We ran HSE06@PBE on orthorhombic Cd₄Se₂STe (Pmm2) ([100] axis strained by +3%, remaining dimensions unchanged) and found that its calculated band gap is 1.12 eV.
When monoclinic Al₆Sb₅As (Pm) (uniaxial [100] strain of -1.5%) is calculated with DFT-PBEsol, the electron effective mass is 0.15 electron masses.
When rhombohedral indium gallium oxide InGa₃O₆ (R3) ((0001) biaxial strain, ε = +1.2%) is calculated with DFT-PBEsol, the volume is 10.6 Å³ per atom.
We ran DFT-PBEsol on neighborite (sodium magnesium trifluoride) and found that its volume is 11.2 Å³ per atom. Experimentally, NaMgF3 (Pnma) has a volume of 11.20 Å³/atom (175 K, diffraction).